First-principles data

Formula	Symmetry	System	Method	Remark	Result	observed
ScB₂C₂	P4/mbm, no. 127	-	PET-OMAD-S (machine-learned potential)	-	E_form -0.4 eV/atom	-
rock-salt NaBr	Fm-3m	+1% biaxial strain in the (111) plane	PBEsol+D3(BJ)	-	volume 25 Å³/atom	unstrained NaBr (Fm-3m): volume 26.65 Å³/atom (305 K, diffraction)
TaTiN₂	P6̄m2, no. 187	on the lattice of HfTaN2	DFT-PBEsol	-	ρ(300 K) 37 μΩ cm	-
NaCl-type lithium iodide	-	-	DFT-PBE	-	bulk modulus 20 GPa	bulk modulus 17.1 GPa (ultrasonics)
body-centered cubic vanadium metal	-	-	DFT (LDA)	-	volume 13 Å³/atom	volume 13.86 Å³/atom (diffraction)
PdHfSi	Pnma, no. 62	-	DFT-PBEsol	-	E_form -1.0 eV/atom	-
NaK₇S₄	P4̄3m, no. 215	-	PET-OMAD-S (machine-learned potential)	-	volume 32 Å³/atom	-
B1 calcium monoselenide	-	+3% uniaxial strain along [001]	DFT-PBEsol	-	bulk modulus 48 GPa	unstrained CaSe (Fm-3m): bulk modulus 51 GPa
Cu₃Zn₂Be	P3̄m1, no. 164	-	PET-OMAD-S (machine-learned potential)	-	volume 11 Å³/atom	-
AlB2-type niobium diboride	-	-	DFT-PBEsol	doubtful	ρph(300 K) in the ab plane 8.634 μΩ cm; phonon-limited resistivity along the c axis at 300 K 8.391 μΩ cm; electron-phonon coupling constant λ 0.686	resistivity 12 μΩ cm (C32, hexagonal), resistivity 12 μΩ cm (295 K, handbook value), electron–phonon coupling constant 0.36 (polycrystal, by McMillan's formula, McMillan formula from calorimetric Tc and Debye temperature)
zincblende zinc monosulfide	F4̄3m, no. 216	-	DFT (LDA)	-	volume 19 Å³/atom	volume 19.78 Å³/atom (diffraction)
GeC (germanium carbide)	R3̄m, no. 166	+2.4% biaxial strain in the (0001) plane	DFT-PBEsol	-	elastic stiffness coefficient c33 386.6 GPa; elastic stiffness coefficient c44 96.23 GPa; strain energy per atom 18.07 meV/atom; average in-plane normal stress (+ tensile, − compressive) 9.488 GPa; Voigt-Reuss-Hill Poisson ratio ν_VRH 0.144; polycrystalline P-wave velocity 7.389 km/s	-